* PdZnF6 in R-3, rhombohedral, Ga_{Zn} center, 1 of 4 replaced: TM (remark: doubtful: it includes the strain energy of another functional's geometry) ΔE_sub -1.4 eV
* ZrMo2Ga4 in I4/mmm, tetragonal: PET-OMat-S (machine-learned potential) formation energy -0.3 eV atom⁻¹
* Hf3MoC3N in Amm2, orthorhombic: r2SCAN meta-GGA unit cell dimension a 3.191 Å, unit-cell edge length b 6.397 Å, length of lattice vector c 9.146 Å, density 12.12 g/cm^3, average nearest-neighbor distance 2.220 Å, mean separation ⟨d⟩ between molybdenum and its 6 closest neighbors 2.252 Å
* Mg4CuGa in C2/c, (001) surface, 7.2 Å film: GGA-PBEsol DOS within ~0.2 eV of E_F 0.427 states/eV per atom
* Ti6CoCu5 in Cmm2, orthorhombic: DFT-LDA DOS within ~0.4 eV of E_F 0.764 states/eV per atom
* CaPd2GeSi in I4mm, tetragonal, (100) face, d_slab = 6.3 Å: HSEsol+SOC (remark: doubtful) DOS within ~0.2 eV of E_F 0.484 states/eV per atom
* LaIrZn in P-6m2, hexagonal, (11-20) face, d_slab = 8.6 Å: GAM γ_surf 0.8 J/m^2
* MgAuSb in I-4m2, tetragonal, Sn_{Sb} center, doped with 25% tin and biaxially strained by -2% in the (001) plane: MVS DOS within ~0.4 eV of E_F 0.183 states/eV per atom
* Au2SiTe4 in I-42m, tetragonal, (101) face, d_slab = 15.6 Å: HSE06 hybrid DFT DOS within ~0.2 eV of E_F 0.480 states/eV per atom
* Rb2ZrCl4Br2 in I4/m, In substituting for Zr, 1 in 4: GGA-PBEsol (remark: doubtful: the moment doesn't fit the electron count, so bands are partly filled on this k-mesh) calculated maximum gap around the Fermi energy 3.072 eV, calculated electronic gap between occupied and empty levels 0.000 eV; vs experiment: undoped Rb2ZrCl4Br2 (alloy, Fm-3m): optical gap = 3.78 eV (optical band gap)
* BiAlO3, (001) thin film, ~10 Å thick, indexed on the ordered crystal's axes, outermost Bi replaced by La: mBEEF ionisation energy 5.8 eV
* orthorhombic Bi2Se3: r2SCAN meta-GGA formation energy -0.4 eV atom⁻¹; vs experiment: Bi2Se3 (R-3m): formation enthalpy = -140.2 kJ/mol
* ordered Ba0.2Ca0.8Te0.2Se0.8 in C2/m, monoclinic: r2SCAN meta-GGA calculated band gap 2.1 eV
* W4Mo3 in C2/m, monoclinic, (110) face, d_slab = 4.3 Å: HSE06 hybrid DFT calculated band gap 0.0 eV
* RhCu3Al6 in P3m1, trigonal, In_{Al} center (site 1 of 6), 1 of 18 replaced: HISS DOS within ~0.4 eV of E_F 0.147 states/eV per atom
* Fr2CdSe2 in Ibam, orthorhombic, V_{Cd}⁰ center, simulation box of 30 atoms: r2SCAN meta-GGA average nearest-neighbor outward relaxation at the defect site 0.121 Å, displacement d_max of the most displaced host atom 0.309 Å